Relaxed structures from a DFT study of Mo on Ba's site in BaTiO3 (R3m)

They can include metastable forms and reference structures, such as a clean host or a free molecule. Learned potentials proposed many of the starting structures, and made any amorphous part.

A periodic cell (Ba11MoO36Ti12, charge -2), relaxed in r2SCAN with forces of up to 0.18 eV/Å left:
60
Lattice="-5.6797 6.5584 -4.6628 2.8399 8.198 4.6628 5.6797 6.5584 -4.6628" pbc="T T T"
Mo 0.598 12.717 -8.276
O -1.299 12.256 -7.172
O 0.111 14.641 -7.164
O 2.755 9.882 -7.007
O 1.778 12.558 -6.656
Ti 0.051 13.076 -5.794
O 4.226 9.048 -4.701
Ba -2.822 11.467 -4.674
O -0.004 11.479 -4.681
O 1.392 9.032 -4.614
O -1.403 9.077 -4.554
Ba 2.883 11.454 -4.584
O 4.198 13.975 -4.633
O 2.803 16.427 -4.605
O -3.094 6.656 -4.546
O 1.365 14.024 -4.523
Ti 0.064 9.777 -3.529
Ti 5.699 9.779 -3.547
Ti 2.86 14.73 -3.53
Ti -2.875 4.935 -3.398
O -1.306 5.757 -2.355
Ba 2.889 8.184 -2.353
Ba 5.661 13.092 -2.357
O 1.472 5.794 -2.284
O 0.022 8.241 -2.307
Ba -2.763 8.315 -2.301
O 4.301 10.597 -2.332
O 1.424 10.684 -2.328
Ba -0.037 13.136 -2.309
O 2.842 13.116 -2.316
O 4.24 15.577 -2.307
Ba 2.792 17.914 -2.283
O -1.437 10.772 -2.192
O 1.33 15.589 -2.168
Ti 0.065 6.502 -1.217
Ti -2.873 11.514 -1.179
Ti 5.784 16.295 -1.159
Ti -0.153 16.35 -1.201
Ti 2.778 11.478 -1.131
O 1.421 2.6 -0.057
O 6.955 12.247 -0.079
O -0.003 4.964 -0.017
O 1.394 7.421 0.012
O 4.21 7.408 -0.028
Ba -0.016 9.837 0.005
Ba 5.66 9.827 -0.024
O 2.81 9.885 -0.012
O 1.351 12.322 -0.046
O 4.206 12.331 0.025
Ba 2.822 14.751 -0.016
O 5.634 14.772 -0.02
O -1.726 12.527 0.085
Ti 5.742 13.075 1.078
Ti 2.818 8.132 1.162
O 1.414 4.084 2.31
O 2.792 6.585 2.261
O 1.366 9.057 2.306
O 4.238 9.054 2.301
Ba 2.812 11.466 2.311
O 5.662 11.501 2.31

A periodic cell (Ba11MoO36Ti12, charge -2), relaxed in r2SCAN with forces of up to 0.15 eV/Å left:
60
Lattice="-5.6797 6.5584 -4.6628 2.8399 8.198 4.6628 5.6797 6.5584 -4.6628" pbc="T T T"
O -1.271 12.329 -7.078
Ba 0.008 9.773 -6.888
O -2.824 9.878 -6.92
O 2.795 9.856 -6.934
O 0.009 14.794 -6.918
O 1.5 12.356 -6.831
Ti 0.07 13.153 -5.875
Ti 2.967 8.199 -5.816
O -2.826 6.598 -4.616
Ba -0.003 6.569 -4.643
O -1.409 9.049 -4.556
O 1.409 8.999 -4.571
O 4.261 9.039 -4.636
Ba -2.83 11.491 -4.645
O 0.006 11.459 -4.615
Ba 2.849 11.481 -4.628
O 4.24 13.923 -4.617
O 1.398 13.962 -4.587
O 2.861 16.377 -4.617
Ti -2.891 4.958 -3.475
Ti 5.728 9.788 -3.538
Ti 0.011 9.854 -3.514
Ti 2.835 14.795 -3.466
O -4.23 10.649 -2.362
Ba 5.629 13.1 -2.361
Ba -0.01 3.307 -2.317
O -1.399 5.757 -2.292
O 1.443 5.805 -2.285
Ba -2.834 8.216 -2.316
Ba 2.859 8.194 -2.316
O 1.421 10.656 -2.267
O 4.23 10.677 -2.269
O -1.414 10.75 -2.254
Ba -0.043 13.133 -2.293
O 2.797 13.098 -2.273
O 4.243 15.548 -2.291
O -1.397 15.623 -2.316
O 1.41 15.586 -2.276
O -0.015 8.205 -2.248
Ti 0 6.581 -1.169
Ti -2.888 11.463 -1.153
Ti 2.859 11.473 -1.199
Ti -0.096 16.327 -1.126
O 6.938 12.054 -0.059
O 1.42 2.475 0.021
O 0.007 4.898 0.029
O 2.83 9.83 0.042
Ba 5.641 9.788 0.026
Ba -0.013 9.861 0.021
O 4.182 12.322 0.043
O 5.835 14.739 -0.037
O 4.201 7.345 0.077
O 1.405 7.383 0.074
O 1.27 12.324 0.062
Mo 7.836 13.832 0.143
O -1.654 12.487 0.203
Ti 2.798 8.228 1.195
Ti 5.672 13.07 1.194
O 1.394 9.115 2.279
O 2.682 6.716 2.587

A periodic cell (Ba11MoO36Ti12, charge +3, atomic moments summing to 0.9 μB), relaxed in r2SCAN with forces of up to 0.39 eV/Å left:
60
Lattice="-5.6797 6.5584 -4.6628 2.8399 8.198 4.6628 5.6797 6.5584 -4.6628" pbc="T T T"
O -1.123 12.365 -7.311
O 1.375 12.134 -7.073
O 0.089 14.769 -7.073
Ti -0.004 13.066 -5.657
O -1.534 8.846 -4.655
O 4.262 8.97 -4.669
O -0.059 11.449 -4.712
O 1.4 13.846 -4.708
O -1.407 13.897 -4.747
O 4.247 13.914 -4.676
Ba 0.02 16.333 -4.701
O 2.777 16.407 -4.665
O 1.719 19.148 -4.673
O 1.385 8.992 -4.611
Ba 2.86 11.414 -4.634
Ba -2.806 11.459 -4.63
Mo 3.191 20.45 -4.076
Ti 5.745 9.639 -3.553
Ti 0.098 9.696 -3.446
Ti 2.946 14.63 -3.433
O -1.482 5.718 -2.419
O 1.564 5.691 -2.359
O 0 8.183 -2.359
O 1.406 10.631 -2.352
O 2.836 13.107 -2.358
O -2.758 13.16 -2.377
O 4.225 15.488 -2.372
O 0.12 18.024 -2.357
Ba -2.841 8.111 -2.344
Ba 2.909 8.132 -2.32
O -1.435 10.636 -2.273
O 4.227 10.647 -2.33
O -4.245 10.686 -2.31
Ba 5.74 13.048 -2.311
Ba -0.012 13.074 -2.285
O 1.308 15.483 -2.215
Ba 2.875 17.812 -2.2
Ti 0.003 16.5 -1.275
Ti -2.84 11.274 -1.22
Ti 2.889 11.314 -1.231
Ti 5.892 16.239 -1.087
Ti 0.051 6.529 -1.041
O -0.032 4.964 -0.075
O 2.801 9.894 -0.065
O -1.165 14.863 -0.104
O 1.417 2.637 -0.047
O 1.384 7.338 -0.042
Ba 0.016 9.758 -0.002
O 1.353 12.341 -0.003
O 4.401 12.277 0.012
Ba 2.877 14.697 0.008
O 5.633 14.743 -0.022
O -1.47 12.283 0.139
Ti 5.642 13.132 1.12
Ti 2.901 8.155 1.322
Ti 0.176 12.83 1.335
O 4.253 9.088 2.136
O 1.419 8.973 2.329
Ba 2.921 11.437 2.326
O 0.073 11.368 2.372

A periodic cell (Ba25MoO78Ti26, charge +4), relaxed in r2SCAN:
130
Lattice="-2.8399 11.4772 -4.6628 -8.5196 -1.6396 -9.3255 -5.6797 6.5584 9.3255" pbc="T T T"
O -9.886 4.11 -11.532
O -9.927 9.029 -11.498
Ti -11.358 9.817 -10.644
O -8.435 3.222 -9.246
O -9.944 5.718 -9.203
O -11.34 8.152 -9.218
Ba -8.515 8.18 -9.25
O -7.096 10.645 -9.213
O -12.787 10.656 -9.221
O -9.883 10.666 -9.197
O -14.171 13.061 -9.223
Ti -11.333 6.567 -8.239
Ti -8.508 11.445 -8.228
Ti -8.758 1.689 -7.958
O -7.049 2.408 -6.987
Ba -8.516 4.934 -6.958
Ba -11.325 9.821 -6.99
Ba -5.674 9.807 -6.952
O -8.492 0.07 -6.858
O -9.95 2.483 -6.881
O -5.673 4.865 -6.888
O -12.805 7.387 -6.871
O -9.901 7.376 -6.87
O -7.101 7.37 -6.874
O -8.49 9.794 -6.864
O -12.712 12.278 -6.868
O -9.921 12.285 -6.864
O -11.365 4.866 -6.848
Ti -5.672 3.251 -5.921
Ti -8.473 8.187 -5.881
Ti -11.281 13.083 -5.883
Ti -11.47 3.338 -5.797
Ba -11.314 6.567 -4.667
Ba -8.478 1.61 -4.598
O -5.66 1.594 -4.556
O -9.873 4.093 -4.553
O -7.085 4.065 -4.593
O -4.204 4.111 -4.564
O -8.479 6.507 -4.551
Ba -5.664 6.523 -4.631
O -12.778 9.003 -4.564
O -4.28 8.998 -4.568
Ba -14.17 11.448 -4.619
Ba -8.492 11.444 -4.633
O -5.739 11.467 -4.587
O -15.686 14.193 -4.59
O -9.973 9.002 -4.515
O -7.045 9.02 -4.547
O -11.355 11.429 -4.536
O -9.91 13.912 -4.532
O -12.856 14.005 -4.55
O -3.131 11.731 -4.324
Ti -8.428 4.894 -3.598
Ti -5.588 9.839 -3.59
Ti -11.327 9.851 -3.552
Ti -2.829 4.763 -3.468
Ti -14.056 14.656 -3.299
Ba -11.155 3.135 -2.405
Ba -5.64 3.242 -2.303
O -2.821 3.297 -2.252
O -9.897 5.695 -2.255
Ba -14.22 8.171 -2.289
Ba -8.427 8.223 -2.324
Ba -2.83 8.183 -2.287
O -14.206 13.137 -2.282
Ba -11.308 13.072 -2.285
Ba -5.687 13.064 -2.308
O -12.781 15.587 -2.266
O -4.179 0.848 -2.203
O -8.463 3.215 -2.21
O -7.046 5.72 -2.241
O -4.255 5.743 -2.231
O -11.447 8.09 -2.164
O -5.658 8.151 -2.222
O -9.923 10.628 -2.219
O -4.261 10.635 -2.174
O -12.798 10.658 -2.212
O -7.121 10.67 -2.204
O -8.509 13.071 -2.198
O -12.847 5.674 -2
Ti -5.644 6.548 -1.252
Ti -2.784 1.503 -1.164
Ti -11.085 6.541 -1.244
Ti -8.491 11.456 -1.226
Ti -14.181 11.309 -1.129
Mo -13.369 4.414 -0.611
Ba -8.428 4.881 0.039
Ba -2.878 4.922 0.033
O -11.631 4.991 0.05
Ba -5.649 9.822 0.02
Ba -11.304 9.857 0.035
Ba -8.501 14.7 0.041
O -4.262 2.47 0.133
O -1.368 2.583 0.12
O -5.671 4.862 0.123
O -10.054 7.295 0.1
O -7.156 7.364 0.107
O -4.229 7.38 0.112
O -8.525 9.762 0.117
O -12.756 12.306 0.101
O -9.964 12.284 0.124
O -7.069 12.285 0.133
O -11.356 14.717 0.102
Ti -5.648 3.243 1.102
Ti -11.366 13.094 1.085
Ti -5.637 13.075 1.081
Ti -8.404 8.238 1.193
Ba -5.663 6.561 2.316
Ba -11.343 6.535 2.423
O -9.956 9 2.43
O -7.107 8.982 2.417
Ba -8.501 11.436 2.364
O -5.677 11.436 2.447
O -9.895 13.965 2.423
O -7.128 4.1 2.466
O -4.232 4.112 2.485
O -8.514 6.495 2.458
O -7.113 14.009 2.471
O -8.457 16.553 2.61
Ti -8.463 4.915 3.468
Ti -5.602 9.885 3.468
Ti -8.551 14.55 3.527
Ba -8.544 8.188 4.69
O -8.476 13.159 4.743
O -7.053 5.712 4.777
O -4.244 5.734 4.827
O -5.644 8.149 4.786
O -7.103 10.649 4.781
Ti -5.753 6.601 5.732
O -7.119 7.396 7.03

A periodic cell (Ba25MoO78Ti26, charge +2, atomic moments summing to 1.8 μB), relaxed in r2SCAN:
130
Lattice="-2.8399 11.4772 -4.6628 -8.5196 -1.6396 -9.3255 -5.6797 6.5584 9.3255" pbc="T T T"
Mo -11.015 9.047 -13.325
O -10.023 8.949 -11.608
O -9.896 4.114 -11.537
Ti -11.355 9.817 -10.253
O -11.395 8.236 -9.269
O -12.786 10.645 -9.291
O -9.959 10.609 -9.271
O -8.526 3.324 -9.244
O -9.952 5.778 -9.188
Ba -8.509 8.178 -9.238
O -7.129 10.63 -9.195
O -14.193 13.148 -9.226
Ti -8.469 1.458 -8.133
Ti -11.362 6.412 -8.087
Ti -8.388 11.516 -8.112
O -8.465 0.024 -6.968
O -9.972 2.475 -6.857
O -7.072 2.468 -6.874
Ba -8.517 4.864 -6.931
O -5.656 4.875 -6.855
O -11.348 4.96 -6.902
O -7.096 7.349 -6.862
O -12.778 7.413 -6.869
O -9.892 7.396 -6.858
Ba -11.346 9.814 -6.901
Ba -5.627 9.828 -6.889
O -12.731 12.305 -6.876
O -9.957 12.275 -6.861
O -8.5 9.777 -6.847
Ti -5.664 3.246 -5.871
Ti -8.527 8.174 -5.858
Ti -11.33 13.093 -5.878
Ti -11.356 3.135 -5.769
Ba -8.502 1.621 -4.603
Ba -11.34 6.523 -4.592
Ba -5.683 6.502 -4.585
O -3.987 9.305 -4.556
Ba -14.182 11.432 -4.573
Ba -8.5 11.462 -4.599
O -5.722 11.521 -4.603
O -12.822 13.982 -4.562
O -5.686 1.583 -4.535
O -9.908 4.112 -4.505
O -7.119 4.104 -4.513
O -4.227 4.1 -4.529
O -8.514 6.524 -4.49
O -12.727 9.039 -4.524
O -9.918 9.022 -4.516
O -6.939 9.018 -4.533
O -11.348 11.446 -4.511
O -9.904 13.932 -4.513
O -15.693 13.962 -4.484
Ti -8.509 4.876 -3.524
Ti -11.353 9.82 -3.528
Ti -2.823 4.763 -3.444
Ti -5.71 9.814 -3.392
Ti -14.041 14.645 -3.332
O -3.99 10.746 -2.522
O -4.278 0.795 -2.262
Ba -5.648 3.242 -2.271
O -2.827 3.311 -2.26
O -12.784 5.795 -2.314
Ba -14.19 8.157 -2.26
Ba -8.523 8.17 -2.262
Ba -11.318 13.093 -2.258
Ba -5.638 13.081 -2.267
O -12.828 15.59 -2.28
O -8.483 3.245 -2.187
Ba -11.349 3.258 -2.225
O -4.286 5.741 -2.181
O -7.059 5.771 -2.176
Ba -2.823 8.059 -2.158
O -11.345 8.15 -2.187
O -5.584 8.227 -2.239
O -6.966 10.644 -2.219
O -12.766 10.665 -2.193
O -9.85 10.659 -2.182
O -14.166 13.134 -2.239
O -8.482 13.063 -2.185
O -10.02 5.692 -2.083
Ti -5.669 6.486 -1.151
Ti -11.421 6.554 -1.175
Ti -14.181 11.324 -1.11
Ti -8.57 11.51 -1.122
Ti -2.674 1.51 -1.046
O -4.289 2.484 0.134
O -1.429 2.48 0.08
O -11.967 4.867 0.144
Ba -8.478 4.898 0.075
O -5.685 4.905 0.13
Ba -2.819 4.865 0.089
O -7.118 7.38 0.132
O -12.786 7.482 0.09
Ba -11.346 9.817 0.063
O -8.515 9.771 0.133
Ba -5.69 9.786 0.117
O -12.728 12.303 0.14
O -9.902 12.284 0.123
O -7.057 12.303 0.144
O -11.366 14.695 0.138
Ba -8.505 14.745 0.081
O -9.943 7.313 0.169
O -4.237 7.382 0.151
Ti -5.653 3.244 1.136
Ti -8.524 8.154 1.138
Ti -11.403 13.117 1.163
Ti -5.733 13.022 1.27
Ba -11.359 6.521 2.404
Ba -5.655 6.518 2.429
Ba -8.521 11.419 2.416
O -5.65 11.539 2.4
O -8.457 16.453 2.421
O -7.136 4.084 2.485
O -4.24 4.106 2.467
O -8.506 6.515 2.472
O -9.955 9.002 2.473
O -7.063 9.036 2.451
O -9.916 13.982 2.496
O -7.081 13.953 2.458
Ti -8.398 4.971 3.563
Ti -5.673 9.688 3.557
Ti -8.527 14.612 3.562
Ba -8.49 8.169 4.734
O -5.689 8.25 4.725
O -7.125 5.708 4.764
O -4.29 5.77 4.785
O -7.108 10.701 4.772
O -8.54 13.17 4.753
Ti -5.578 6.466 6.001
O -7.131 7.393 7.073

A periodic cell (Ba25MoO78Ti26, charge +3, atomic moments summing to 0.9 μB), relaxed in r2SCAN:
130
Lattice="-2.8399 11.4772 -4.6628 -8.5196 -1.6396 -9.3255 -5.6797 6.5584 9.3255" pbc="T T T"
O -9.889 4.117 -11.521
O -9.941 9.038 -11.488
Ti -11.368 9.828 -10.634
Ba -8.518 8.188 -9.259
O -8.437 3.232 -9.233
O -9.947 5.727 -9.196
O -11.345 8.161 -9.205
O -12.793 10.66 -9.207
O -9.888 10.675 -9.187
O -7.101 10.653 -9.205
O -14.176 13.064 -9.216
Ti -11.338 6.575 -8.228
Ti -8.512 11.452 -8.219
Ti -8.768 1.704 -7.95
O -7.05 2.414 -6.979
Ba -11.333 9.828 -6.977
O -9.951 2.499 -6.869
Ba -8.516 4.946 -6.95
O -5.676 4.871 -6.879
O -12.808 7.388 -6.86
O -9.904 7.385 -6.863
O -7.104 7.382 -6.868
O -8.494 9.805 -6.859
Ba -5.655 9.816 -6.942
O -12.72 12.283 -6.858
O -9.928 12.293 -6.856
O -8.502 0.091 -6.829
O -11.366 4.876 -6.845
Ti -5.679 3.252 -5.912
Ti -8.473 8.201 -5.872
Ti -11.297 13.094 -5.873
Ti -11.478 3.348 -5.786
Ba -8.489 1.619 -4.583
O -5.665 1.603 -4.551
O -7.088 4.07 -4.583
O -4.206 4.117 -4.554
Ba -5.655 6.539 -4.63
Ba -11.328 6.571 -4.648
O -4.296 9.005 -4.552
Ba -14.177 11.451 -4.612
Ba -8.502 11.454 -4.625
O -5.757 11.477 -4.578
O -15.655 14.131 -4.596
O -9.878 4.1 -4.543
O -8.481 6.513 -4.546
O -12.78 9.005 -4.548
O -9.977 9.008 -4.506
O -7.061 9.026 -4.54
O -11.36 11.431 -4.524
O -9.916 13.921 -4.524
O -12.833 13.989 -4.541
Ti -8.436 4.902 -3.589
Ti -5.592 9.855 -3.583
Ti -2.832 4.786 -3.47
Ti -11.334 9.85 -3.538
Ti -14.089 14.654 -3.348
Ba -11.19 3.15 -2.381
Ba -5.645 3.251 -2.296
O -9.888 5.71 -2.253
Ba -14.215 8.166 -2.281
Ba -8.441 8.227 -2.312
Ba -2.829 8.201 -2.296
O -14.21 13.145 -2.278
Ba -11.324 13.082 -2.276
Ba -5.692 13.072 -2.302
O -12.785 15.587 -2.258
O -4.188 0.856 -2.199
O -8.473 3.223 -2.2
O -2.824 3.305 -2.242
O -7.051 5.727 -2.231
O -4.261 5.754 -2.224
O -5.668 8.157 -2.209
O -9.929 10.637 -2.207
O -4.279 10.641 -2.156
O -12.804 10.666 -2.201
O -7.131 10.675 -2.194
O -8.517 13.08 -2.19
O -11.444 8.105 -2.149
O -12.816 5.688 -2.045
Ti -2.791 1.523 -1.161
Ti -11.099 6.526 -1.238
Ti -5.651 6.557 -1.243
Ti -8.498 11.467 -1.217
Ti -14.187 11.329 -1.127
Mo -13.398 4.469 -0.563
Ba -2.886 4.935 0.037
Ba -5.657 9.826 0.034
Ba -11.309 9.866 0.041
O -4.273 2.479 0.14
O -1.389 2.61 0.134
Ba -8.449 4.888 0.052
O -5.678 4.873 0.133
O -11.559 4.979 0.057
O -10.054 7.315 0.111
O -7.166 7.37 0.119
O -4.236 7.388 0.124
O -8.533 9.77 0.129
O -12.757 12.316 0.112
O -9.966 12.291 0.133
O -7.075 12.288 0.135
O -11.359 14.724 0.111
Ba -8.509 14.717 0.057
O -0.319 0.304 0.383
Ti -5.657 3.256 1.112
Ti -11.361 13.107 1.1
Ti -5.651 13.084 1.093
Ti -8.428 8.237 1.195
Ba -5.676 6.568 2.342
Ba -11.348 6.525 2.416
O -9.961 9.003 2.441
O -7.112 8.988 2.431
Ba -8.508 11.451 2.376
O -9.892 13.973 2.434
O -7.131 4.104 2.472
O -4.234 4.116 2.488
O -8.522 6.502 2.466
O -5.681 11.43 2.459
O -7.104 13.976 2.46
O -8.447 16.506 2.571
Ti -8.479 4.915 3.471
Ti -5.616 9.876 3.481
Ti -8.515 14.596 3.522
Ba -8.535 8.187 4.701
O -8.477 13.163 4.75
O -7.055 5.719 4.79
O -4.24 5.733 4.812
O -5.65 8.146 4.802
O -7.105 10.654 4.794
Ti -5.74 6.583 5.781
O -7.125 7.405 7.047

A periodic cell (Ba25MoO78Ti26, charge +1, atomic moments summing to 2.7 μB), relaxed in r2SCAN with forces of up to 0.11 eV/Å left:
130
Lattice="-2.8399 11.4772 -4.6628 -8.5196 -1.6396 -9.3255 -5.6797 6.5584 9.3255" pbc="T T T"
O -9.959 4.099 -11.557
O -9.922 8.972 -11.585
Ti -11.499 9.821 -10.524
Ba -8.545 8.219 -9.301
O -12.735 10.654 -9.323
O -9.92 10.7 -9.28
O -7.09 10.653 -9.261
O -8.517 3.262 -9.215
O -9.984 5.753 -9.208
O -11.356 8.18 -9.221
O -14.193 13.093 -9.212
Ti -11.386 6.57 -8.224
Ti -8.639 11.533 -8.181
Ti -8.537 1.823 -8.052
O -8.629 -0.203 -7.166
Ba -11.386 9.863 -6.98
O -9.918 2.445 -6.909
O -7.131 2.389 -6.946
O -11.362 4.898 -6.884
O -5.713 4.882 -6.881
Ba -8.526 4.972 -6.941
O -12.812 7.395 -6.872
O -9.915 7.413 -6.881
O -7.122 7.418 -6.868
O -8.528 9.82 -6.903
Ba -5.676 9.878 -6.947
O -12.739 12.295 -6.91
O -9.895 12.282 -6.939
Ti -8.536 8.227 -5.904
Ti -11.469 3.359 -5.812
Ti -5.597 3.351 -5.799
Ti -11.469 13.187 -5.815
O -5.684 1.624 -4.556
Ba -8.555 1.672 -4.598
O -9.926 4.132 -4.556
O -7.146 4.111 -4.565
O -4.299 4.103 -4.584
Ba -11.368 6.594 -4.638
Ba -5.694 6.574 -4.638
O -4.252 8.981 -4.564
Ba -14.197 11.499 -4.635
O -11.345 11.45 -4.553
Ba -8.553 11.497 -4.634
O -15.595 13.904 -4.58
O -12.75 13.91 -4.619
O -9.913 13.959 -4.559
O -8.513 6.559 -4.544
O -9.959 9.043 -4.542
O -12.762 9.052 -4.546
O -7.023 9.139 -4.55
O -5.361 11.51 -4.491
Ti -11.362 9.851 -3.556
Ti -8.551 4.95 -3.55
Ti -2.786 4.978 -3.517
Ti -5.596 9.84 -3.546
Ti -14.387 14.854 -3.529
O -2.85 3.239 -2.251
Ba -11.386 3.307 -2.282
Ba -5.733 3.309 -2.289
O -12.681 5.72 -2.331
Ba -8.532 8.213 -2.311
Ba -2.844 8.199 -2.302
Ba -14.2 8.251 -2.306
Ba -11.398 13.147 -2.306
Ba -5.746 13.163 -2.254
O -4.172 0.793 -2.225
O -8.521 3.248 -2.234
O -9.944 5.759 -2.219
O -7.085 5.756 -2.214
O -4.301 5.751 -2.213
O -11.387 8.178 -2.191
O -5.69 8.174 -2.233
O -4.277 10.56 -2.157
O -12.819 10.692 -2.209
O -9.934 10.682 -2.216
O -7.134 10.717 -2.227
O -14.214 13.077 -2.223
O -8.543 13.108 -2.219
O -12.751 15.603 -2.227
Ti -2.987 1.746 -1.157
Ti -11.423 6.535 -1.242
Ti -5.7 6.567 -1.232
Ti -14.184 11.527 -1.211
Ti -8.531 11.484 -1.239
Ba -8.573 4.946 0.036
O -13.007 7.147 -0.001
Ba -5.727 9.845 0.046
Ba -11.36 9.863 0.033
Ba -8.564 14.789 0.042
Mo -0.44 0.831 0.06
O -4.245 2.417 0.055
O -1.462 2.511 0.085
O -11.352 4.88 0.084
O -5.684 4.899 0.118
Ba -2.881 4.952 0.051
O -9.974 7.416 0.14
O -7.158 7.402 0.113
O -4.257 7.407 0.123
O -8.541 9.826 0.115
O -12.789 12.33 0.11
O -9.991 12.325 0.124
O -7.078 12.327 0.116
O -11.362 14.746 0.113
Ti -8.561 8.207 1.103
Ti -11.36 13.15 1.109
Ti -5.817 3.36 1.2
Ti -5.782 13.189 1.182
Ba -11.438 6.565 2.335
O -7.078 4.105 2.41
O -4.228 4.117 2.433
O -8.533 6.546 2.448
Ba -5.733 6.59 2.383
Ba -8.526 11.51 2.359
O -5.671 11.457 2.43
O -7.076 13.929 2.411
O -9.913 13.96 2.448
O -8.491 16.343 2.419
O -9.982 9.041 2.455
O -7.09 9.049 2.462
Ti -5.692 9.853 3.437
Ti -8.661 4.995 3.51
Ti -8.563 14.863 3.48
O -4.25 5.728 4.726
Ba -8.54 8.218 4.694
O -7.072 5.806 4.842
O -5.698 8.188 4.81
O -7.144 10.684 4.772
O -8.528 13.072 4.783
Ti -5.71 6.626 5.871
O -6.857 7.364 7.335

A periodic cell (Ba25MoO78Ti26, charge -2), relaxed in r2SCAN:
130
Lattice="-2.8399 11.4772 -4.6628 -8.5196 -1.6396 -9.3255 -5.6797 6.5584 9.3255" pbc="T T T"
Mo -10.669 9.431 -13.092
O -9.923 4.092 -11.571
O -9.819 9.019 -11.353
Ti -11.34 9.817 -10.406
O -8.526 3.28 -9.264
O -12.801 10.662 -9.321
O -9.949 5.741 -9.249
O -11.383 8.172 -9.239
Ba -8.484 8.165 -9.233
O -9.957 10.693 -9.213
O -7.136 10.665 -9.232
O -14.193 13.11 -9.241
Ti -8.504 1.516 -8.254
Ti -11.354 6.524 -8.167
Ti -8.503 11.498 -8.176
O -8.365 -0.161 -7.136
Ba -8.519 4.884 -6.978
Ba -5.669 9.838 -6.984
O -9.934 2.399 -6.894
O -7.064 2.454 -6.896
O -11.334 4.873 -6.914
O -5.688 4.894 -6.911
O -12.788 7.378 -6.902
O -9.926 7.374 -6.903
O -7.131 7.38 -6.882
Ba -11.355 9.83 -6.948
O -8.524 9.801 -6.902
O -12.755 12.29 -6.934
O -9.956 12.309 -6.886
Ti -11.351 3.213 -5.864
Ti -5.676 3.275 -5.889
Ti -8.491 8.197 -5.85
Ti -11.394 13.112 -5.855
Ba -5.687 6.54 -4.65
Ba -8.522 11.464 -4.651
Ba -8.512 1.64 -4.632
O -5.683 1.619 -4.563
O -9.921 4.098 -4.557
O -7.128 4.108 -4.564
O -4.249 4.113 -4.57
Ba -11.356 6.533 -4.643
O -8.537 6.523 -4.551
O -4.351 8.939 -4.646
O -12.77 9.04 -4.576
O -9.97 9.028 -4.576
O -7.108 9.017 -4.573
O -5.714 11.447 -4.615
Ba -14.198 11.469 -4.633
O -11.369 11.461 -4.572
O -9.932 13.947 -4.556
O -12.829 13.956 -4.643
O -15.797 14.091 -4.587
Ti -2.826 4.896 -3.55
Ti -5.582 9.86 -3.616
Ti -8.529 4.894 -3.535
Ti -11.374 9.797 -3.534
Ti -14.192 14.728 -3.4
O -4.048 10.59 -2.466
O -4.251 0.817 -2.253
O -2.844 3.245 -2.254
Ba -11.382 3.275 -2.279
O -8.514 3.253 -2.251
Ba -5.669 3.262 -2.308
O -12.788 5.765 -2.298
Ba -2.846 8.112 -2.268
Ba -14.208 8.173 -2.325
O -11.357 8.192 -2.28
Ba -8.524 8.183 -2.324
O -14.229 13.1 -2.294
Ba -11.368 13.1 -2.315
Ba -5.638 13.082 -2.346
O -12.747 15.595 -2.278
O -9.992 5.725 -2.194
O -7.088 5.742 -2.225
O -4.288 5.735 -2.22
O -5.666 8.159 -2.227
O -12.794 10.665 -2.244
O -9.887 10.665 -2.24
O -7.064 10.68 -2.215
O -8.509 13.084 -2.232
Ti -2.756 1.59 -1.224
Ti -11.459 6.521 -1.211
Ti -5.679 6.555 -1.228
Ti -14.199 11.407 -1.15
Ti -8.483 11.462 -1.237
O -1.424 2.485 0.046
Ba -8.534 4.909 0.017
Ba -2.834 4.893 0.025
O -12.76 7.484 0.021
Ba -11.351 9.836 0.007
Ba -5.672 9.818 0.024
Ba -8.506 14.744 0.016
O -4.295 2.466 0.107
O -5.695 4.883 0.11
O -11.57 4.989 0.109
O -9.904 7.397 0.116
O -7.114 7.387 0.099
O -4.24 7.374 0.106
O -8.506 9.817 0.093
O -12.769 12.307 0.078
O -9.964 12.302 0.093
O -7.082 12.317 0.098
O -11.372 14.733 0.085
Ti -5.672 3.258 1.098
Ti -8.513 8.187 1.093
Ti -11.311 13.11 1.125
Ti -5.688 13.09 1.154
O -8.545 16.382 2.349
O -7.12 4.104 2.444
O -4.226 4.091 2.427
O -8.505 6.537 2.427
Ba -5.664 6.535 2.365
Ba -11.3 6.605 2.395
O -9.946 9.042 2.44
O -7.063 9.038 2.413
Ba -8.503 11.482 2.36
O -5.66 11.474 2.386
O -9.938 13.928 2.375
O -7.11 13.964 2.452
Ti -8.483 4.921 3.46
Ti -5.674 9.775 3.466
Ti -8.531 14.805 3.47
O -7.096 5.749 4.735
O -4.287 5.746 4.749
Ba -8.509 8.193 4.683
O -5.684 8.202 4.715
O -7.123 10.674 4.744
O -8.523 13.094 4.761
Ti -5.665 6.506 5.834
O -7.14 7.392 7.034
